Computed values

With DFT-r2SCAN, we obtain for V<sub>5</sub>Se<sub>4</sub> (I4/m) a single-crystal elastic constant C33 of 162.2 GPa, a single-crystal elastic constant C44 of 84.33 GPa, a Poisson's ratio (Hill) of 0.253, a polycrystalline P-wave velocity of 5.467 km s⁻¹, a v<sub>t</sub> (polycrystal) of 3.143 km s⁻¹ and an elastic-constant Debye temperature T<sub>D</sub> of 413.0 K.
With DFT-r2SCAN, we obtain for GaAgZr (P-62m) a single-crystal elastic constant C33 of 166.4 GPa, a single-crystal elastic constant C44 of 65.84 GPa, a Poisson's ratio (Hill) of 0.319, a polycrystalline P-wave velocity of 4.831 km s⁻¹, a v<sub>t</sub> (polycrystal) of 2.492 km s⁻¹ and an elastic-constant Debye temperature T<sub>D</sub> of 314.1 K.
Calculations on rutile SnO2 (P42/mnm) with WC yield a single-crystal elastic constant C33 of 375.7 GPa, a single-crystal elastic constant C44 of 79.61 GPa, a Poisson's ratio (Hill) of 0.313, a polycrystalline P-wave velocity of 6.491 km s⁻¹, a v<sub>t</sub> (polycrystal) of 3.384 km s⁻¹ and an elastic-constant Debye temperature T<sub>D</sub> of 484.6 K. As measured, it has a C33 of 449.6 GPa (cassiterite (rutile structure), 298 K), a C44 of 103.7 GPa (single crystal), a Poisson's ratio of 0.29 (single crystal, Voigt-Reuss-Hill average of ultrasonic elastic constants), a longitudinal speed of sound of 6.91 km/s (rutile, polycrystal), a transverse speed of sound of 3.818 km/s (rutile, 298 K, Hill average from single-crystal constants, ultrasonic pulse) and a Debye temperature of 570 K.
With DFT-PBEsol, we obtain for MoV<sub>3</sub>Ti<sub>2</sub> (R-3m) a single-crystal elastic constant C33 of 272.3 GPa, a single-crystal elastic constant C44 of 39.38 GPa, a Poisson's ratio (Hill) of 0.385, a polycrystalline P-wave velocity of 6.017 km s⁻¹, a v<sub>t</sub> (polycrystal) of 2.600 km s⁻¹ and an elastic-constant Debye temperature T<sub>D</sub> of 355.5 K.
Calculations on PbBaCl<sub>4</sub> (P4/mmm) with DFT-HSE06 yield a single-crystal elastic constant C33 of 62.60 GPa, a single-crystal elastic constant C44 of 7.07 GPa, a Poisson's ratio (Hill) of 0.351, a polycrystalline P-wave velocity of 3.391 km s⁻¹, a v<sub>t</sub> (polycrystal) of 1.623 km s⁻¹ and an elastic-constant Debye temperature T<sub>D</sub> of 173.3 K.
Calculations on BiGaCdSe (R3m) with vdW-DF2 yield a single-crystal elastic constant C33 of 61.62 GPa, a single-crystal elastic constant C44 of 12.17 GPa, a Poisson's ratio (Hill) of 0.304, a polycrystalline P-wave velocity of 2.974 km s⁻¹, a v<sub>t</sub> (polycrystal) of 1.578 km s⁻¹ and an elastic-constant Debye temperature T<sub>D</sub> of 160.9 K.
Calculations on Pd5Cu (P-62m) with DFT-PBEsol yield a single-crystal elastic constant C33 of 299.4 GPa, a single-crystal elastic constant C44 of 40.67 GPa, a Poisson's ratio (Hill) of 0.386, a polycrystalline P-wave velocity of 4.726 km s⁻¹, a v<sub>t</sub> (polycrystal) of 2.037 km s⁻¹ and an elastic-constant Debye temperature T<sub>D</sub> of 283.3 K.
Calculations on Bi<sub>2</sub>NiV<sub>6</sub> (P-62m) with DFT-r2SCAN yield a single-crystal elastic constant C33 of 170.2 GPa, a single-crystal elastic constant C44 of 44.61 GPa, a Poisson's ratio (Hill) of 0.369, a polycrystalline P-wave velocity of 4.553 km s⁻¹, a v<sub>t</sub> (polycrystal) of 2.074 km s⁻¹ and an elastic-constant Debye temperature T<sub>D</sub> of 276.1 K.
With DFT-PBEsol, we obtain for Pt<sub>3</sub>AgCa<sub>2</sub> (R-3m) a single-crystal elastic constant C33 of 205.6 GPa, a single-crystal elastic constant C44 of 43.81 GPa, a Poisson's ratio (Hill) of 0.309, a polycrystalline P-wave velocity of 4.222 km s⁻¹, a v<sub>t</sub> (polycrystal) of 2.218 km s⁻¹ and an elastic-constant Debye temperature T<sub>D</sub> of 277.5 K.
With r2SCAN+D3(BJ), we obtain for WTiS<sub>3</sub>Se (P3m1) a single-crystal elastic constant C33 of 52.75 GPa, a single-crystal elastic constant C44 of 10.53 GPa and a Poisson's ratio (Hill) of 0.255.
Calculations on TlLuTe2 (P63/mmc) with DFT-HSE06 yield a single-crystal elastic constant C33 of 59.84 GPa, a single-crystal elastic constant C44 of 20.32 GPa, a Poisson's ratio (Hill) of 0.253, a polycrystalline P-wave velocity of 2.751 km s⁻¹, a v<sub>t</sub> (polycrystal) of 1.582 km s⁻¹ and an elastic-constant Debye temperature T<sub>D</sub> of 161.3 K.
With DFT-PBEsol, we obtain for Sn<sub>2</sub>Al<sub>4</sub>FeSc<sub>2</sub> (I4/mmm) a single-crystal elastic constant C33 of 181.7 GPa, a single-crystal elastic constant C44 of 21.49 GPa, a Poisson's ratio (Hill) of 0.301, a polycrystalline P-wave velocity of 5.454 km s⁻¹, a v<sub>t</sub> (polycrystal) of 2.911 km s⁻¹ and an elastic-constant Debye temperature T<sub>D</sub> of 365.9 K.
With DFT-r2SCAN, we obtain for TiCaH<sub>4</sub> (R-3m) a single-crystal elastic constant C33 of 187.6 GPa, a single-crystal elastic constant C44 of 61.20 GPa, a Poisson's ratio (Hill) of 0.232, a polycrystalline P-wave velocity of 7.585 km s⁻¹, a v<sub>t</sub> (polycrystal) of 4.478 km s⁻¹ and an elastic-constant Debye temperature T<sub>D</sub> of 700.1 K.
With B3LYP, we obtain for Mg2BO3F (R-3c) a single-crystal elastic constant C33 of 86.00 GPa, a single-crystal elastic constant C44 of 7.36 GPa and a Poisson's ratio (Hill) of 0.373.
With DFT-PBEsol, we obtain for Au<sub>6</sub>PtAg (I4/mmm) (in the unit cell of MgPtAu<sub>6</sub>) a single-crystal elastic constant C33 of 200.8 GPa, a single-crystal elastic constant C44 of 36.17 GPa, a Poisson's ratio (Hill) of 0.426, a polycrystalline P-wave velocity of 3.433 km s⁻¹, a v<sub>t</sub> (polycrystal) of 1.233 km s⁻¹ and an elastic-constant Debye temperature T<sub>D</sub> of 163.5 K.
Calculations on ZnCsP (P-6m2) with DFT-HSE06 yield a single-crystal elastic constant C33 of 60.15 GPa, a single-crystal elastic constant C44 of 14.27 GPa, a Poisson's ratio (Hill) of 0.225, a polycrystalline P-wave velocity of 3.924 km s⁻¹, a v<sub>t</sub> (polycrystal) of 2.337 km s⁻¹ and an elastic-constant Debye temperature T<sub>D</sub> of 251.7 K.
With DFT-r2SCAN, we obtain for Y3NiIn5 (P-62m) a single-crystal elastic constant C33 of 119.7 GPa, a single-crystal elastic constant C44 of 65.26 GPa, a Poisson's ratio (Hill) of 0.231, a polycrystalline P-wave velocity of 4.433 km s⁻¹, a v<sub>t</sub> (polycrystal) of 2.622 km s⁻¹ and an elastic-constant Debye temperature T<sub>D</sub> of 302.0 K.
Calculations on Al<sub>4</sub>Ni<sub>3</sub>Ag (P4/mmm) with DFT-PBEsol yield a single-crystal elastic constant C33 of 199.8 GPa, a single-crystal elastic constant C44 of 104.9 GPa, a Poisson's ratio (Hill) of 0.318, a polycrystalline P-wave velocity of 6.159 km s⁻¹, a v<sub>t</sub> (polycrystal) of 3.180 km s⁻¹ and an elastic-constant Debye temperature T<sub>D</sub> of 454.1 K.
With DFT-r2SCAN, we obtain for GaRu<sub>8</sub> (I4/mmm) (in the unit cell of Cu<sub>8</sub>Ga) a single-crystal elastic constant C33 of 811.0 GPa, a single-crystal elastic constant C44 of 330.9 GPa, a Poisson's ratio (Hill) of 0.306, a polycrystalline P-wave velocity of 8.131 km s⁻¹, a v<sub>t</sub> (polycrystal) of 4.297 km s⁻¹ and an elastic-constant Debye temperature T<sub>D</sub> of 629.0 K.
Calculations on Ni<sub>12</sub>NbZrSb<sub>2</sub> (I4/mmm) with DFT-r2SCAN yield a single-crystal elastic constant C33 of 284.9 GPa, a single-crystal elastic constant C44 of 102.1 GPa, a Poisson's ratio (Hill) of 0.317, a polycrystalline P-wave velocity of 5.668 km s⁻¹, a v<sub>t</sub> (polycrystal) of 2.935 km s⁻¹ and an elastic-constant Debye temperature T<sub>D</sub> of 421.4 K.
With r2SCAN+D3(BJ), we obtain for RuSrAs (P4/nmm) a single-crystal elastic constant C33 of 29.66 GPa, a single-crystal elastic constant C44 of 18.96 GPa, a Poisson's ratio (Hill) of 0.189, a polycrystalline P-wave velocity of 3.631 km s⁻¹, a v<sub>t</sub> (polycrystal) of 2.248 km s⁻¹ and an elastic-constant Debye temperature T<sub>D</sub> of 252.6 K.
With DFT-PBEsol, we obtain for ordered ZnS<sub>0.25</sub>Se<sub>0.25</sub>Te<sub>0.5</sub> (P-4m2) a single-crystal elastic constant C33 of 80.48 GPa, a single-crystal elastic constant C44 of 35.43 GPa, a Poisson's ratio (Hill) of 0.303, a polycrystalline P-wave velocity of 4.199 km s⁻¹, a v<sub>t</sub> (polycrystal) of 2.233 km s⁻¹ and an elastic-constant Debye temperature T<sub>D</sub> of 256.6 K.
Calculations on H<sub>2</sub>Mg<sub>2</sub>O<sub>3</sub> (P-3m1) with rev-vdW-DF2 yield a single-crystal elastic constant C33 of 86.70 GPa, a single-crystal elastic constant C44 of 15.69 GPa and a Poisson's ratio (Hill) of 0.250.
Calculations on CoHfSi (R-3m) with DFT-r2SCAN yield a single-crystal elastic constant C33 of 220.8 GPa, a single-crystal elastic constant C44 of 99.41 GPa, a Poisson's ratio (Hill) of 0.322, a polycrystalline P-wave velocity of 5.135 km s⁻¹, a v<sub>t</sub> (polycrystal) of 2.631 km s⁻¹ and an elastic-constant Debye temperature T<sub>D</sub> of 347.9 K.